## ordered Ge0.75Si0.25 [P-4m2, no. 115], at 4 GPa
M06-SX results
theoretical direct gap Eg,dir: 1.154 eV

## ordered Ga0.25Al0.75N [P3m1, no. 156], at 15 GPa
HSEsol results
theoretical direct gap Eg,dir: 5.195 eV
experiment: Ga0.25Al0.75N (alloy, P63mc): band gap 5.2 eV (film, doped, 295 K, photoluminescence)

## ordered Cs0.8K0.2H [R-3m, no. 166]
SCAN+rVV10 results
theoretical direct gap Eg,dir: 2.633 eV

## ZrTiPt2Si2 [P-4m2], -0.8% biaxial strain in the (100) plane
B1WC results
theoretical direct gap Eg,dir: 2.009 eV

## B2NP [R3m, no. 160]
QSGW results
theoretical direct gap Eg,dir: 2.719 eV

## Zn4SbPN6 [Cm, no. 8]
GGA-PBEsol results
theoretical direct gap Eg,dir: 1.366 eV

## Cd4HgS4Te [Imm2], -2% biaxial strain in the (001) plane
DD-r2SCANH+SOC results
theoretical direct gap Eg,dir: 1.088 eV

## BiGaO3 [Cm, no. 8], at 9 GPa
HSE results
theoretical direct gap Eg,dir: 3.839 eV

## Al6Si5 [R-3c, no. 167], -0.8% biaxial strain in the (0001) plane
DD-RSH-CAM results
theoretical direct gap Eg,dir: 1.071 eV

## SrHfO3 (strontium hafnate) [Cmcm, no. 63], +3% biaxial strain in the (010) plane
HSE results
theoretical direct gap Eg,dir: 5.293 eV
experiment: SrHfO3 (Pnma): band gap 6.1 eV (film, spectroscopic ellipsometry)

## Li2BeSi [F-43m, no. 216]
evGW@r2SCAN results
theoretical direct gap Eg,dir: 1.508 eV

## MgHgSi2As4 [I-4, no. 82], on the lattice of MgHgSi2P4
M05-2X results
theoretical direct gap Eg,dir: 3.872 eV

## CH3Cl [Cmc21, no. 36], at 3 GPa
HSE06+D3 results
theoretical direct gap Eg,dir: 7.512 eV

## ordered In0.5Ga0.5P [Pmc21, no. 26]
r2SCAN+D3(BJ) results
theoretical direct gap Eg,dir: 1.417 eV
experiment: In0.5Ga0.5P (alloy, F-43m): band gap 1.9 eV (295 K)

## GeSe [P3m1]
sX-LDA results
theoretical direct gap Eg,dir: 1.319 eV
experiment: GeSe (orthorhombic layered, Pnma): smallest direct gap 1.21 eV (300 K, photoreflectance)

## Mg2Te3O [P21, no. 4]
r2SCAN-L results
theoretical direct gap Eg,dir: 1.432 eV